Computed values

1. GeZrO4 in Cmmm, +2% uniaxial strain along [010]: PBEsol min. optical phonon freq. at Γ (imag. as negative) 133.0 cm^-1, average electronic part of the relative permittivity 4.955, direction-averaged n(0) 2.226
2. SnMoS₄ in Imma, orthorhombic: PBE enthalpy of formation -0.43 eV atom⁻¹
3. Y₂Ni₃PCl in R3m, rhombohedral, -1% uniaxial strain along [0001]: LDA computed electronic band gap 0.00 eV
4. LiCaTl2 in F-43m: PBEsol enthalpy of formation -0.25 eV atom⁻¹
5. Ti₃ZrO₈ in P4̄m2, tetragonal: PBEsol mass density 5.029 g cm⁻³, mean nearest-neighbour distance 1.933 Å, unit-cell edge length a 3.417 Å, unit-cell parameter c 10.26 Å, ⟨d⟩ from the Ti site to its 4 NNs 1.915 Å
6. Pb₆SSe₂Te₃ in C2/m, monoclinic: PET-OMAD-S (machine-learned potential) enthalpy of formation -0.45 eV atom⁻¹
7. MoFeSn in P6₃/mmc, hexagonal, -3% biaxial strain in the (0001) plane, other dimensions held: SCAN density of states N(E) averaged over approximately E_F ± 0.2 eV 0.482 states/eV per atom, largest atomic spin magnetic moment 2.471 μB
8. GaN5O14 in I-4: rev-vdW-DF2 computed smallest direct gap 1.490 eV
9. MgZnO2 in R-3m: LDA average electronic part of the relative permittivity 4.163, direction-averaged n(0) 2.040, birefringence Δn (n_e − n_o) -0.038
10. Cu₂NiO₂F in P3̄m1, trigonal: r2SCAN net magnetic moment μ 0.17 μ_B/atom
11. B2 NiAl in Pm3̄m, cubic: RPBE incompressibility 146 GPa; vs lab value: bulk modulus 158 GPa
12. Sc₂SbFeO₆ in Cm, monoclinic: PET-OMat-S (machine-learned potential) min. optical phonon freq. at Γ (imag. as negative) 65.11 cm^-1
13. Ti3W3Ir2 in Pmm2, +1.2% biaxial strain in the (001) plane: r2SCAN V/N 15.7 Å³/atom
14. Pb₂AlNbO₆ in P4/mmm, tetragonal, +0.5% biaxial strain in the (001) plane: LDA V/N 11.9 Å³/atom
15. GeSiO₄ in F4̄3m, cubic, on the lattice of ZrSiO4: PBE computed electronic band gap 1.04 eV
16. TlGaS₂ in P6̄m2, hexagonal: PBEsol+D3 (remark: doubtful: it includes the strain energy of another functional's geometry) enthalpy of formation -0.44 eV atom⁻¹